Computed values

TPSS predicts that SrCaRu2SiGe in P4mm has a density of states within about 0.4 eV of the Fermi energy of 0.434 states/eV per atom.

HSE06 predicts that ordered Ba0.5Sr0.5FeRhP2 in #21 has a calculated band gap of 0.00 eV.

GFN1-xTB (tight binding) predicts that monoclinic Ga2O3 (+3% isotropic strain within the (010) plane) has a strain-induced change in total energy of 14.34 meV/atom and a mean in-plane stress σ∥ (positive = tensile) of 6.457 GPa.

Tersoff (force field) gives 4H-SiC (-1% isotropic strain within the (10-10) plane) a cell volume per atom of 9.9 A^3/atom. Measurements on unstrained SiC (51-layer polytype, R3m) find a volume of 10.34 Å³/atom (diffraction).

PET-OMAD-S (machine-learned potential) predicts that ordered In0.2Ga0.8Sb in #44 has a cell volume per atom of 29.7 A^3/atom.

PBEsol gives MgSe in #11 (under 1.5 GPa) a density of 3.791 g/cm³, an average nearest-neighbor distance of 2.537 Å and a d_avg (Mg site to first-shell neighbours) of 2.668 Å. When MgSe (phase not stated) at ambient pressure is measured, the density is 4.21 g/cm³.

SevenNet-l3i5+D3(BJ) (machine-learned potential) gives Zn6S3Se2Te in #156 (remark: without LO-TO splitting) a highest-frequency Γ mode without LO–TO splitting of 315 1/cm.

HSEsol predicts that Nb5Cr in #65 has a cell volume per atom of 16.4 A^3/atom.

PET-OMat-S+D3(BJ) (machine-learned potential) gives B2Al2PAs3 in #8 a lowest Γ-point phonon frequency excluding acoustic modes (imaginary reported as negative) of 86.85 1/cm.

MS-PBEl predicts that Sn2Se in Cmcm (at 2 GPa) has a density of states within about 0.2 eV of the Fermi energy of 0.058 states/eV per atom.

B3PW91 predicts that ordered Sc0.25In0.25Ga0.5N in #12 (fixed ScInAl2N4 cell) has a calculated min. direct gap of 3.659 eV.

r2SCAN gives ScRh2Ag in #123 a density of states within about 0.2 eV of the Fermi energy of 1.179 states/eV per atom, a ⟨vF⟩ of 3.065 10⁵ m/s, a free-carrier plasma energy averaged over all directions of 4.908 eV, an ab-plane unscreened plasma frequency of 5.133 eV, a bare c-axis plasma frequency ωp,c of 4.424 eV and a mean ρ0 × λ over crystal directions of 7.573 10⁻¹⁶ Ω m².

r2SCAN gives ordered Ba2AgAs0.5P0.5 in #10 a calculated band gap of 0.87 eV.

PBEsol gives V2ZnN in #194 a heat of formation of -0.78 eV per atom.

HISS gives Cs3Rb2CuSb2 in #166 ([0001], [11-20] shear strain component = +1.5%) a calculated min. direct gap of 2.101 eV.

r2SCAN+D3(BJ) gives MoW2N6 in C222 (at 1.5 GPa) (remark: doubtful) a mean high-frequency relative permittivity of 9.967 and a n∞ (orientational average) of 3.157.